DFT results

When sodium barium oxide (Na2BaO) [No. 129] is calculated with DFT-PBEsol, the E_f is -1.2 eV per atom. We ran r²SCAN+rVV10 on CrSiSe3 [P312] and found that its total magnetic moment per atom is 0.6 μB per atom. When LaCeSi4 [P6/mmm] is calculated with DFT-PBEsol, the electron-phonon resistivity at 300 K is 28 μΩ·cm. Experimentally, CoTe2 (Pnnm) has a volume of 21.60 Å³/atom (diffraction). When CoTe2 [P-3m1] (no spin) is calculated with r²SCAN+rVV10, the V/N is 22 Å³ per atom. We ran DFT-HSE06 on Rb2Li2TiS4 [C222] and found that its total magnetic moment per atom is 0.0 μB per atom. When Li3CrO4 [P2/c] is calculated with r²SCAN+U, the largest site-resolved magnetic moment is 0.96 Bohr magnetons, the net magnetization is 0.18 T and the FM stabilisation energy against the most favourable competing order is 2 meV per magnetic atom. When P2S2BrCl [No. 31] is calculated with r²SCAN+D4, the E_f is -0.4 eV per atom. We ran r²SCAN+D4 on As2Xe [No. 194] and found that its total magnetic moment per atom is 0.0 μB per atom.